Calculated properties

crystal & symmetry & case & theory & remark & result & measured \\
\hline
AlB3N4 & P-43m & +3.38% shear strain between [110] and [001] & SCAN & - & strain energy per atom 7.548 meV atom⁻¹; τ$_{shear}$ 10.25 GPa & - \\
rock-salt indium monotelluride & - & - & PBE & - & mean atomic volume 30.9 Å³/atom & volume = 29.22 Å³/atom (diffraction) \\
Cs2AgSbCl6 double perovskite & Fm-3m & +2.4% biaxial strain in the (111) plane & CHGNet 0.3.0 (machine-learned potential) & - & strain energy per atom 2.155 meV atom⁻¹; average in-plane normal stress (+ tensile, − compressive) 0.445 GPa & - \\
double perovskite barium indium tantalate & - & - & r2SCAN & - & mean atomic volume 14.4 Å³/atom & - \\
YScN2 & P-4m2 & - & PBEsol & - & bulk modulus K 132 GPa & - \\
AuCu3-type YIn$_3$ & Pm$\bar{3}$m & -3% biaxial strain in the (001) plane & PBEsol & - & electronic density of states near the Fermi level (within about 0.2 eV) 0.468 states/eV per atom; unscreened plasma energy averaged over polarisation directions 6.370 eV; ab-plane unscreened plasma frequency 6.606 eV; c-axis Drude plasma frequency 5.870 eV; orientationally averaged ρλ figure of merit 11.29 10⁻¹⁶ Ω m²; resistivity–mean free path product in the basal plane 10.40 10⁻¹⁶ Ω m² & - \\
GaAlN$_2$ & Pmc2$_1$ & - & PBEsol & - & cell parameter a 3.148 Å; lattice constant b 5.441 Å; lattice constant c 5.097 Å; volumetric mass density 4.745 g/cm^3; average distance from each atom to its closest neighbor 1.905 Å & - \\
RuAgCu$_2$ & P4/mmm & - & PBEsol & doubtful: the cell is unstable against strain in DFT & second-order elastic constant C$_{11}$ 333.6 GPa; second-order elastic constant C$_{12}$ 39.50 GPa; second-order elastic constant C$_{13}$ 159.1 GPa; second-order elastic constant C$_{33}$ 319.8 GPa; second-order elastic constant C$_{44}$ 92.79 GPa & - \\